{"formula": "Pb2BO3Br", "sg": "P321", "xc": "PBEsol", "cell volume per atom [Å³ per atom]": 20.3}
{"formula": "CsNO3", "sg": "R3m", "xc": "LC-ωPBE", "calculated bandgap energy [eV]": 11.02}
{"formula": "Ag2GaBSe4", "sg": "I-4", "xc": "r²SCAN-L", "remark": "doubtful: it includes the strain energy of another functional's geometry", "formation energy from the elements [eV/atom]": -0.30}
{"formula": "Ca2Mg3Pd2", "sg": "C2/m", "case": "+1% biaxial strain in the (001) plane", "xc": "r2SCAN", "cell volume per atom [Å³ per atom]": 23.0}
{"formula": "MgCd2SSe2", "sg": "P3m1", "xc": "PET-OMat-S (machine-learned potential)", "cell volume per atom [Å³ per atom]": 21.8}
{"formula": "AuSeO3", "sg": "P-1", "xc": "rVV10", "remark": "without LO-TO splitting", "highest-frequency Γ mode without LO–TO splitting [cm-1]": 686}
{"formula": "SiO2", "sg": "Pna21", "xc": "r2SCAN", "cell volume per atom [Å³ per atom]": 14.7, "expt.": "SiO2 (P3221): volume 12.55 Å³/atom (diffraction)"}
{"formula": "BaRh2Ge2", "sg": "I4/mmm", "xc": "PBEsol", "ρλ product along [001] [10⁻¹⁶ Ω m²]": 21.16}
{"formula": "Ir4NiSi2", "sg": "R-3m", "case": "+1.5% biaxial strain in the (0001) plane", "xc": "r2SCAN", "softest optical mode frequency at q = 0 (negative if unstable) [cm-1]": 109.8}
{"formula": "BaRh2GeAs", "sg": "Fmm2", "xc": "SOGGA", "cell volume per atom [Å³ per atom]": 20.5}
{"formula": "AlGaPBi", "sg": "Cc", "xc": "MS2", "remark": "doubtful: it includes the strain energy of another functional's geometry", "formation energy from the elements [eV/atom]": -0.21}
{"formula": "SnCuS2", "sg": "Pmna", "xc": "HSE06", "mean density of states in a window of roughly ±0.2 eV centred on EF [states/eV per atom]": 0.349}